Computed values

crystal  space group  case  functional  atomic volume [Å3/atom]  observed
C15 Co₂Ta  -  -  r2SCAN+rVV10  12.7  volume 12.59 Å³/atom (diffraction)
HfMnAu4  P4/mmm  at 16 GPa  HSE12s  16.4  -